Computed values

Crystal, Space group, Case, Functional, Remark, Result, experimental value
lithium gallium telluride (LiGaTe2), "P-4m2, #115", (1 1 2) surface plane, r2SCAN+rVV10, about 1.6 eV less on a face of like energy, electron affinity (semilocal DFT) 4.45 eV; semilocal ionization energy 5.51 eV, -
YCuI4, C2/m, -, r2SCAN+D4, -, magnetic moment 0.00 μB/atom, -
Ga3P6N13, "R3m, #160", (0001) surface plane, r2SCAN meta-GGA, may be polar, E_surf 1.88 J/m², -
Hf2GeTe2, "P-3c1, #165", -, r2SCAN+D4, -, calculated density 8.43 g/cm³; ΔE vs. competing phases 24 meV/atom; D(EF) 0.26 per eV per atom, -
Zr2TiGeO8, I-4, -, r2SCAN meta-GGA, -, weighted surface energy of the Wulff shape 1.40 J/m²; largest {hkl} Wulff area fraction 30 %; flatness of the Wulff construction 1.23; elongation of the equilibrium crystal shape 1; equilibrium crystal shape (ECS) sphericity Ψ 0.94; formation energy of a 5 nm nanoparticle -3.051 eV/atom, -
P3O6N, "P-62c, #190", -, r2SCAN meta-GGA, -, theoretical energy gap 4.80 eV, -
KIn6As5Te2, P-4m2, -, HSE06 hybrid DFT, -, theoretical energy gap 0.58 eV, -
Li2MgBr4, Fmmm, -, r2SCAN+rVV10, -, elastic shear modulus 19 GPa; modulus of elasticity in tension 47 GPa, -
Ba24Sb7(BO3)8Cl, Cm, -, HSEsol, -, theoretical electronic band gap Eg with SOC included 0.64 eV; calculated density 5.00 g/cm³; ΔE vs. competing phases 27 meV/atom, -
Mg4Zn7O11, "R-3m, #166", -, HSE06 hybrid DFT, -, theoretical min. direct gap 3.83 eV, -
Ta3Ni7Te2, "P-4m2, #115", "(0 0 1) surface plane, spin polarisation off", r2SCAN meta-GGA, -, electron work function 4.24 eV, -
Ca3TeSe2, "Pmmn, #59", (0 1 0) surface plane, r2SCAN+rVV10, -, E_vac − E_VBM 4.60 eV, -
Ni8Zn3GeSi12, "Imm2, #44", -, r2SCAN meta-GGA, -, bulk elastic modulus 160 GPa, -
SrPdC4, "P6/mmm, #191", -, r2SCAN meta-GGA, -, calculated density 4.35 g/cm³; ΔE vs. competing phases 39 meV/atom; crystal binding energy relative to isolated atoms 6.24 eV/atom; D(EF) 0.29 per eV per atom, -
Sr2BeSb2, "Pmmn, #59", -, r2SCAN+rVV10, -, volume per atom 30.2 Å3/atom, -
NaSrAlH2F4, "P321, #150", -, r2SCAN+rVV10, -, volume per atom 11.9 Å3/atom, -
Ag2GeTe2S, "Cmc2_1, #36", -, r2SCAN+rVV10, -, calculated density 5.82 g/cm³; ΔE vs. competing phases 59 meV/atom; crystal binding energy relative to isolated atoms 3.17 eV/atom, -
Rb2PrTe2Br, P-3m1, -, r2SCAN+rVV10, 4f levels left out, theoretical energy gap 1.80 eV, -
Cs4Mg3GeI12, "R-3m, #166", -, "the study of doping limits (r2SCAN+rVV10, against HSE06's band edges)", -, "upper limit of the Fermi level under n-type doping, measured down from the CBM 1.44 eV", -
gallium monoxide (GaO), "Pbca, #61", -, rev-vdW-DF2, -, calculated density 4.85 g/cm³; ΔE vs. competing phases -33 meV/atom, -
LiSr7Ir16O48, "Cm, #8", -, r2SCAN meta-GGA, -, D(EF) 0.00 per eV per atom, -
YCo, "Pnma, #62", -, r2SCAN meta-GGA, -, magnetic moment 0.00 μB/atom, "YCo (amorphous): saturation moment per atom 0.3 μB (film, 4.2 K)"
MnCo2Ir6, "Cmcm, #63", -, r2SCAN meta-GGA, -, calculated density 18.26 g/cm³; ΔE vs. competing phases 95 meV/atom; crystal binding energy relative to isolated atoms 6.19 eV/atom; D(EF) 0.92 per eV per atom, -
YAgSe2, "Pnma, #62", -, r2SCAN meta-GGA, -, volume per atom 25.7 Å3/atom, -
Zr2S, "Pnnm, #58", -, r2SCAN+rVV10, -, ΔHf -1.29 eV/atom, -
CsBaRu4As4, "P4/mmm, #123", (0 0 1) surface plane, r2SCAN meta-GGA, -, electron work function 0.83 eV, -
Mo17O24, "R-3, #148", -, r2SCAN+U, -, ΔHf -1.73 eV/atom, -
titania (TiO2), "Pmmn, #59", -, r2SCAN+rVV10, -, magnetic moment 0.00 μB/atom, -
NiGa2, "Immm, #71", "(1 0 0) surface plane, spin polarisation off", r2SCAN meta-GGA, -, E_surf 1.23 J/m², -
InZrF7, "P2_1/c, #14", -, r2SCAN meta-GGA, -, calculated density 4.53 g/cm³; ΔE vs. competing phases 13 meV/atom; crystal binding energy relative to isolated atoms 5.07 eV/atom, -
Sr3Ti2O7, P4/mmm, -, HSE06 hybrid DFT, -, theoretical energy gap 3.27 eV, "Sr3Ti2O7 (I4/mmm): band gap 3.22 eV (powder, photoelectrochemical photocurrent spectrum)"
kyanite (Al2SiO5), "P-1, #2", "ion: O, by: vacancy, directions: 1", "r2SCAN (on a learned potential's structures, which DFT didn't relax again where its forces were small, with any size correction from that potential's own relaxations)", here with no correction for the supercell's size, O vacancy migration barrier along the lowest-energy path 2.02 eV, -